Simulation summary

stannite Cu2ZnSiTe4 in I-42m
functional: HSE06
calculated least direct gap: 1.16 eV
observed: band gap 1.47 eV (tetragonal)

orthorhombic HfSnSe2S in Pmn21
functional: HSE06+D3
calculated least direct gap: 1.23 eV
density: 6.64 g/cm³
energy above competing phases: 27 meV/atom

triclinic CrO2·H2O in P1
functional: HSE06
calculated least direct gap: 2.48 eV

CaGe(OH)6 in R3
functional: r²SCAN+rVV10
calculated least direct gap: 5.28 eV

tetragonal Cs2KTl2F5 in P42/m
functional: HSE06
calculated least direct gap: 4.84 eV

chalcopyrite MgSiN2 in I-42d
functional: HSE06
calculated least direct gap: 4.97 eV
density: 3.17 g/cm³
observed: MgSiN2 (Pna21): smallest direct gap 6.35 eV (film, optical transmittance), density 3.12 g/cm³ (X-ray density, X-ray powder diffraction)

rhombohedral KZn2(BO3)Cl2 in R32
functional: HSE06
calculated least direct gap: 5.93 eV
density: 2.61 g/cm³
energy above competing phases: -34 meV/atom

orthorhombic SO2Cl2 in Fdd2
functional: HSE06
calculated least direct gap: 5.55 eV

monoclinic KBiP2S6 in Pc
functional: HSE06
calculated least direct gap: 2.19 eV
observed: KBiP2S6 (P21): optical gap 2.3 eV (give or take 0.1, at room temperature, by diffuse reflectance, on a powder)

Rb2AgRhCl6 in Fm-3m
functional: HSEsol
calculated least direct gap: 2.23 eV
density: 4.01 g/cm³
energy above competing phases: 10 meV/atom

Ba6N3Br2Cl in P-3m1
functional: HSE06
calculated least direct gap: 1.91 eV

orthorhombic KTlBr2 in Amm2
functional: HSE06
calculated least direct gap: 3.48 eV

tetragonal Bi3O4Cl in P4/mmm
functional: HSE06
calculated least direct gap: 2.51 eV

triclinic Cu2PdCl4 in P-1
functional: HSEsol
calculated least direct gap: 1.81 eV
density: 4.34 g/cm³
energy above competing phases: 44 meV/atom

tetragonal CaAl2Te4 in I-4
functional: HSEsol
calculated least direct gap: 3.12 eV
density: 4.39 g/cm³
energy above competing phases: 57 meV/atom

trigonal CaMn2Sb2 in P-3m1
functional: r²SCAN+rVV10
calculated least direct gap: 1.13 eV